Simulation summary

| compound | symmetry | case | method | remark | result | experiment |
|---|---|---|---|---|---|---|
| Si7C | P-4m2, No. 115 | (001) plane strained biaxially by -0.5% | CHGNet 0.3.0 (machine-learned potential) | doubtful: it relaxed to a cell whose proportions differ from the given one's by over 8% | strain energy per atom 0.049 meV per atom; average of the two in-plane principal stresses (tension taken as positive) -0.286 GPa | - |
| tetragonal NbLaO4 | - | uniaxial [001] strain of +1.5% | PET-OMat-S (machine-learned potential) | - | average volume per atom 15 Å³/atom | unstrained NbLaO4 (C2/c): volume = 13.95 Å³/atom (diffraction) |
| CoSrO6Br | P312, No. 149 | - | HSE06 | - | average volume per atom 12 Å³/atom | - |
| NaCu2 | Fd-3m | - | PBEsol | - | Drude plasma energy ħω_p averaged over directions 5.815 eV; product of resistivity and electron mean free path, averaged over directions 12.32 10⁻¹⁶ Ω m²; Poisson's ratio νH in the Hill approximation 0.274; polycrystalline P-wave velocity 4.683 km s⁻¹; vt (polycrystal) 2.612 km s⁻¹; elastic Debye temperature θD 351.0 K | - |
| Ga3BP4 | P-4m2 | +2.25% biaxial strain in the (001) plane | PBEsol | - | calculated minimum direct band gap 0.584 eV | - |
| Ni4Li2AsP3 | Amm2, No. 38 | - | PET-OMat-S (machine-learned potential) | - | average volume per atom 14 Å³/atom | - |
| Zn6S2TeSe3 | P1, No. 1 | - | evGW0@r2SCAN | - | calculated band-gap energy 2.8 eV | - |
| MgO | R3m, No. 160 | - | PET-OMAD-S (machine-learned potential) | - | average volume per atom 12 Å³/atom | MgO (Fm-3m): volume = 9.35 Å³/atom (300 K, diffraction) |
| B5N3As2 | Imm2, No. 44 | - | PBEsol | - | E_form -0.3 eV atom⁻¹ | - |
| ZnSbAs | P3m1 | on the lattice of HgSbAs | PBEsol | without LO-TO splitting | highest phonon wavenumber at q = 0 (without LO–TO splitting) 133 cm-1 | - |
| KHBr2 | R-3m, No. 166 | - | optPBE-vdW | - | calculated band-gap energy 4.4 eV | - |
| Sc2SeTe | R-3m, No. 166 | - | SCAN | - | electronic DOS in a window of about ±0.2 eV centered on the Fermi energy 0.557 states/eV per atom; ⟨vF⟩ 3.334 10⁵ m/s | - |
| CaSrS6 | P-4, No. 81 | - | optB88-vdW | - | E_form -1.2 eV atom⁻¹ | - |
| BiSBr | P21/m, No. 11 | (100) plane strained biaxially by -0.8% | HSE06+D3 | - | cell parameter a 6.259 Å; lattice parameter b 4.060 Å; lattice parameter c 7.317 Å; D_calc 5.734 g/cm3; mean distance to the closest neighbouring atom 2.753 Å; shortest bond length from S to its first coordination sphere 2.621 Å | unstrained BiSBr (Pnma): density = 6.83 g/cm³ (298 K, X-ray) |
| SnCdK2S4 | I-42m, No. 121 | at 1.5 gigapascals | r2SCAN | - | wavenumber of the lowest-lying optical phonon at the Brillouin zone centre (negative if imaginary) 69.72 cm-1; mean clamped-ion dielectric constant 4.670; polarization-averaged long-wavelength refractive index 2.161; birefringence n∥ − n⊥ relative to the optic axis 0.274 | - |
| WV2 | I4/mmm, No. 139 | - | HISS | without LO-TO splitting | highest phonon wavenumber at q = 0 (without LO–TO splitting) 277 cm-1 | - |
| Al2InSc3N6 | P3m1, No. 156 | - | PBEsol | - | elastic constant C13 96.19 GPa; elastic constant C33 470.5 GPa; elastic constant C44 133.7 GPa; Poisson's ratio νH in the Hill approximation 0.229; polycrystalline P-wave velocity 8.946 km s⁻¹; vt (polycrystal) 5.304 km s⁻¹ | - |
| NaAuSnSe2 | P2/c | - | PBEsol | - | E_form -0.5 eV atom⁻¹ | - |
| In2WAsO8 | Cmmm, No. 65 | cell parameters taken from WIn2SbO8 | TPSS | - | electronic DOS in a window of about ±0.4 eV centered on the Fermi energy 0.105 states/eV per atom | - |
| SnSi2Ge3 | I-4m2, No. 119 | - | PBEsol | without LO-TO splitting | highest phonon wavenumber at q = 0 (without LO–TO splitting) 383 cm-1 | - |
| Au2AsPO8 | C2 | - | r2SCAN+D3(BJ) | - | ε(0) 6 | - |
| AsSeCl | P3m1 | +3% biaxial strain in the (0001) plane, other dimensions held | PET-MAD-S 1.6+D3(BJ) (machine-learned potential) | - | strain energy per atom 13.00 meV per atom; average of the two in-plane principal stresses (tension taken as positive) 2.736 GPa | - |
| BaMg2SbBi | P3m1, No. 156 | - | WC | - | E_form -0.8 eV atom⁻¹ | - |
| tetragonal CHN | - | at 1.5 gigapascals | rVV10 | - | average volume per atom 11 Å³/atom | - |
| GeAsSe | Pnna | +3% biaxial strain in the (001) plane, other dimensions held | PET-MAD-S 1.6+D3(BJ) (machine-learned potential) | - | wavenumber of the lowest-lying optical phonon at the Brillouin zone centre (negative if imaginary) 20.93 cm-1 | - |
| clinosafflorite (CoAs2) | - | uniaxial [010] strain of +1% | HSE06 | - | calculated minimum direct band gap 0.381 eV | unstrained CoAs2 (P21/c): band gap = 0.35 eV (thermal gap, approximate) |
| PtPd2Ga | P4/mmm | - | HSE06 | - | wavenumber of the lowest-lying optical phonon at the Brillouin zone centre (negative if imaginary) 96.16 cm-1 | - |
| CoMg2Sr3O6 | C2, No. 5 | - | AM05 | - | E_form -2.3 eV atom⁻¹ | - |
| Ni2FeTe4 | C2/m, No. 12 | - | PBEsol | - | average volume per atom 19 Å³/atom | - |
| BiCu4Pd | F-43m, No. 216 | - | PBEsol | - | average volume per atom 14 Å³/atom | - |
| Ga2CrS4 | P-3m1, No. 164 | - | rVV10 | - | average volume per atom 21 Å³/atom | - |
| CaH2CdO2Cl2 | P3m1, No. 156 | - | BEEF-vdW | - | elastic constant C33 20.97 GPa; elastic constant C44 6.81 GPa; Poisson's ratio νH in the Hill approximation 0.303; polycrystalline P-wave velocity 3.661 km s⁻¹; vt (polycrystal) 1.946 km s⁻¹; elastic Debye temperature θD 252.4 K | - |